[DFT-PBEsol] intermetallic SrPtCuZn (space group R3m): frequency of the lowest Γ-point optical mode (negative values denote imaginary frequencies) = 69.66 cm-1
[DFT-PBEsol] magnesium tantalum oxide MgTa2O6 (space group C2/m): frequency of the lowest Γ-point optical mode (negative values denote imaginary frequencies) = -98.79 cm-1, energy at which optical absorption first reaches 10 per micrometre = 4.706 eV, reflectance (589 nm) = 14.50 %, n at 589 nm = 2.230, k at 589 nm = 0.000, n at 193 nm = 2.007 [measured: MgTa2O6 (P42/mnm): refractive index 2.07 (in the basal plane, direct focusing in a polarizing microscope)]